{"compound": "half-Heusler TiPtGe", "space_group": "F-43m", "system": "+0.5% biaxial strain in the (111) plane", "method": "PET-MAD-S 1.6 (machine-learned potential)", "remark": "without LO-TO splitting", "highest optical phonon frequency at Γ [cm^-1]": 249}
{"compound": "ZrTiC2", "space_group": "Pmmn", "method": "PET-OMat-S (machine-learned potential)", "remark": "without LO-TO splitting", "highest optical phonon frequency at Γ [cm^-1]": 646}
{"compound": "ZrSiC2", "space_group": "P3m1, trigonal", "method": "PET-OMat-S (machine-learned potential)", "remark": "without LO-TO splitting", "highest optical phonon frequency at Γ [cm^-1]": 831}
{"compound": "Sr2GeMnO6", "space_group": "P-3m1, trigonal", "method": "CHGNet 0.3.0 (machine-learned potential)", "remark": "not the ground state; without LO-TO splitting", "highest optical phonon frequency at Γ [cm^-1]": 677}
{"compound": "indium gallium nitride (InGa2N3)", "space_group": "I-4m2, tetragonal", "method": "r2SCAN", "remark": "without LO-TO splitting", "highest optical phonon frequency at Γ [cm^-1]": 661}
{"compound": "ordered Sn0.4Si0.6O2", "space_group": "C2, monoclinic", "method": "MACE-MPA-0 (machine-learned potential)", "remark": "without LO-TO splitting", "highest optical phonon frequency at Γ [cm^-1]": 1038}
{"compound": "bismuth vanadium carbide (BiVC2)", "space_group": "P63mc, hexagonal", "system": "+2.4% isotropic strain within the (0001) plane", "method": "PBE+D3(BJ)", "remark": "without LO-TO splitting", "highest optical phonon frequency at Γ [cm^-1]": 705}
{"compound": "iron silver antimonide (Fe3Ag3Sb2)", "space_group": "P4mm, tetragonal", "method": "MACE-MPA-0 (machine-learned potential)", "remark": "without LO-TO splitting", "highest optical phonon frequency at Γ [cm^-1]": 199}
{"compound": "titanium oxide (TiO2)", "space_group": "Pca21, orthorhombic", "system": "at the lattice parameters of HfO2", "method": "LDA", "remark": "without LO-TO splitting", "highest optical phonon frequency at Γ [cm^-1]": 714, "experimental value": "unstrained TiO2 (rutile, P42/mnm): highest zone-centre phonon = 826 cm⁻¹ (B2g, highest Raman-active mode)"}
{"compound": "Ni-Ag-Sn compound Ni3Ag3Sn2", "space_group": "Pmm2, orthorhombic", "method": "MACE-MPA-0 (machine-learned potential)", "remark": "without LO-TO splitting", "highest optical phonon frequency at Γ [cm^-1]": 187}
{"compound": "Co-Cu-Al compound CoCuAl", "space_group": "P3m1, trigonal", "method": "PBEsol", "remark": "without LO-TO splitting", "highest optical phonon frequency at Γ [cm^-1]": 338}
{"compound": "h-MgO", "system": "-1.6% isotropic strain within the (11-20) plane", "method": "rigid-ion Morse (force field)", "remark": "without LO-TO splitting", "highest optical phonon frequency at Γ [cm^-1]": 639, "experimental value": "unstrained MgO (rocksalt, Fm-3m): highest zone-centre phonon = 396.5 cm⁻¹ (single crystal, 295 K, infrared reflectance)"}
{"compound": "ordered Sc0.5In0.5N", "space_group": "P4/mmm, tetragonal", "method": "PET-OMat-S (machine-learned potential)", "remark": "without LO-TO splitting", "highest optical phonon frequency at Γ [cm^-1]": 499}
{"compound": "tin oxide (SnO)", "system": "two-dimensional crystal, in-plane εxx = εyy = +0.8%", "method": "PBE+D3", "remark": "without LO-TO splitting", "highest optical phonon frequency at Γ [cm^-1]": 547}
{"compound": "trigonal Te", "space_group": "P3121, trigonal", "system": "pressure: 1.5 GPa", "method": "r²SCAN+rVV10+SOC", "remark": "without LO-TO splitting", "highest optical phonon frequency at Γ [cm^-1]": 133, "experimental value": "Te (hexagonal (trigonal) tellurium, P3121) at ambient pressure: highest zone-centre phonon = 141.1 cm⁻¹ (Raman)"}
{"compound": "InGaS2", "space_group": "R3m", "method": "PBE+D3", "remark": "without LO-TO splitting", "highest optical phonon frequency at Γ [cm^-1]": 322}